Compound & Symmetry & System & expt. & Method & Remark & Result \\
\hline
K2EuGeSe5 & P21/c & - & - & LAK & - & formation energy -1.2 eV per atom \\
Sn$_{4}$As$_{3}$ & R$\bar{3}$m, No. 166 & - & Sn4As3 (R3m): highest zone-centre phonon = 178 cm⁻¹ (single crystal, polarized Raman) & PBE+D3 & without LO-TO splitting & highest zone-center phonon 167 cm⁻¹ \\
RhAs$_{3}$ & Im$\bar{3}$, No. 204 & - & - & PBE+D3 & - & isotropic shear modulus 77.0 GPa; isotropic Young's modulus 192 GPa; isotropic Poisson's ratio 0.249; elastic constant C11 239 GPa; elastic constant C12 71.5 GPa; elastic constant C13 71.5 GPa \\
PrScO$_{3}$ & Pnma, No. 62 & - & PrScO3 (Pnma): refractive index = 2.15 (film, at 400 nm, ellipsometry) & r²SCANh & of the electrons alone, at long wavelengths & refractive index 2.08; birefringence 0.0501 \\
EuF2 & Fm-3m & - & bulk modulus = 64.4 GPa (fluorite, single crystal, 300 K, adiabatic, from single-crystal constants, ultrasonic pulse) & HSEsol & - & bulk modulus 78 GPa \\
rhombohedral Bi2Te3 & R-3m & - & formation enthalpy = -77.4 kJ/mol (298 K) & r2SCAN meta-GGA & - & formation energy -0.3 eV per atom \\
spinel NiCr$_{2}$O$_{4}$ & Fd$\bar{3}$m, No. 227 & - & a = 8.317 Å (spinel, X-ray diffraction) & rVV10 & - & lattice constant a 8.359 Å \\
Ca$_{4}$Al$_{6}$WO$_{16}$ & I$\bar{4}$3m, No. 217 & - & a = 9.29 Å (diffraction) & r²SCAN+rVV10 & - & lattice constant a 9.336 Å \\
CrOCl & Pmmn, No. 59 & at the r2SCAN+U+rVV10 geometry & - & PBEsol with its own U and V & - & spin moment of Cr 2.53 μB \\
HoPO$_{4}$ & I4$_{1}$/amd, No. 141 & - & - & vdW-DF3-opt2 & - & elastic constant C33 374 GPa; elastic constant C44 77.5 GPa; elastic constant C66 18.2 GPa \\
Gd$_{5}$Si$_{3}$ & P6$_{3}$/mcm, No. 193 & - & - & r²SCAN+D4 & - & magnetic moment 4.8 μB per atom \\
rock-salt LiCl & Fm-3m & - & formation enthalpy = -408.6 kJ/mol, or -2.117 eV/atom (298 K) & HSE06 hybrid DFT & - & formation energy -1.9 eV per atom \\